First-principles data

With PBE+D3(BJ), we obtain for BiSbO₄ in Cmmm (+2.4% strain along the [010] axis, no transverse cell relaxation) a computed band gap of 0.9 eV. Calculations on a 2D sheet of ordered In₀.₅Ga₀.₅Se with HSE06@PBE yield a computed band gap of 2.1 eV. With r²SCAN, we obtain for KBiZrTiO₆ in Cm a hole mass (harmonic mean over directions) of 1.013 m_e. Calculations on Ba₂ZrTiO₆ (barium zirconium titanium oxide) in Fm3̄m ([001] axis strained uniaxially by +3%) with GGA-PBEsol yield a computed band gap of 2.3 eV. Measurements on unstrained Ba2ZrTiO6 (alloy, Pm-3m) find a band gap of 3.3 eV (diffuse reflectance). With GGA-PBEsol, we obtain for delta-HfN a density of states within about 0.2 eV of the Fermi level of 0.299 states/eV per atom, a mean Fermi velocity of 11.08 10⁵ m/s, a shear modulus (Hill average) of 168.8 GPa, a Young's modulus (Hill average) of 425.2 GPa, an elastic constant C11 of 652.7 GPa and an elastic constant C12 of 115.1 GPa. In experiments on it, the shear modulus is 202 GPa (cubic), the Young's modulus is 530 GPa (fcc), the C11 is 679 GPa (295 K, neutron scattering) and the C12 is 119 GPa (rock salt). Calculations on ordered Si₁.₅Ge₁.₅N₄ in Pm (+2.4% (001) biaxial strain, out-of-plane dimension fixed) with GGA-PBE yield a hole mass (harmonic mean over directions) of 1.224 m_e and a mean in-plane stress, positive in tension of 10.46 GPa. Calculations on RbBiF₄ (rubidium bismuth fluoride) in R3̄m with DFT-LDA yield an elastic Debye temperature of 260.4 K. With GLLB-SC, we obtain for cubic K2SnBr6 in Fm-3m (on the lattice of K2SeBr6) an electron effective mass of 0.34 m_e. Calculations on Sn2GeSi in Pm (-3% uniaxial strain along [001]) with r²SCAN yield a volume of 27 Å³/atom. With GGA-PBEsol, we obtain for WSeO₆ in P4/nmm (lattice fixed to that of WMoO₆) a mean distance to the nearest neighbour of 1.748 Å and a mean distance from the Se site to its 5 nearest neighbours of 1.777 Å. With GGA-PBEsol, we obtain for Si₇C₃ in Imm2 (under 16 GPa pressure) a density of states within about 0.2 eV of the Fermi level of 0.259 states/eV per atom. With PW91, we obtain for a 2D sheet of NbTe₂ (niobium telluride) (lattice fixed to that of VTe₂) a work function of 4.6 eV.